Computed values

SnCuO2, ultrathin sheet, biaxial strain ε∥ = +0.8% by RPBE (remark: doubtful) -> WF 5.00 eV
ZrSrO2Se (space group P4/mmm) by DFT (LDA) -> formation energy -2.78 eV per atom
In2Sb2S3Te2Se, ultrathin sheet, using the Bi2Sb2S3Te2Se cell parameters by DFT-PBEsol (remark: doubtful) -> CBM depth below vacuum 4.32 eV
W4Se3Te5 (space group P3m1) by DFT (LDA) -> orientationally averaged effective hole mass (harmonic average) 1.010 m_0
Zr2SrBaO6 (space group Amm2), [010], [001] shear strain component = +3% by HSE06@PBE -> theoretical band gap Eg 5.24 eV
Ta2SiGe (space group Pmm2), +1.5% [010] uniaxial strain by DFT (r2SCAN) -> cell volume per atom 16.3 Å^3/atom
antifluorite magnesium germanide (space group Fm-3m), under 3 GPa by hybrid DFT (HSE06) -> theoretical band gap Eg 0.49 eV; vs expt.: Mg2Ge (Fm-3m) at ambient pressure: band gap = 0.54 eV (polycrystal)
orthorhombic molybdenum digermanide by DFT (r2SCAN) -> length of lattice vector a 6.352 Å, b-axis lattice constant 3.461 Å, lattice parameter c 8.579 Å, theoretical density 8.496 g/cc, average nearest-neighbor distance 2.592 Å, shortest Ge nearest-neighbour distance 2.535 Å; vs expt.: a = 6.343, b = 3.451, c = 8.582 Å (diffraction, on the paper's own axes); MoGe2 (β, MoSi2 type, I4/mmm): density = 8.91 g/cm³ (calculated from X-ray cell)
VHf5CN5 (space group P3m1), under 8 GPa by DFT (r2SCAN) -> cell volume per atom 11.0 Å^3/atom
bismuth manganite (BiMnO3) (space group P4mm) by DFT-PBE -> magnetic moment per atom 0.79 Bohr magnetons per atom; vs expt.: BiMnO3 (monoclinic distorted perovskite, C2/c): saturation moment per atom = 0.784 μB (magnetization)
ZnNa4Te2Cl2 (space group I4/mmm) by DFT-PBE -> cell volume per atom 28.5 Å^3/atom
cubic BaPbO3 (space group Pm-3m) by DFT (LDA) (remark: doubtful) -> mean density of states in a window of roughly ±0.2 eV centred on EF 0.124 states/eV per atom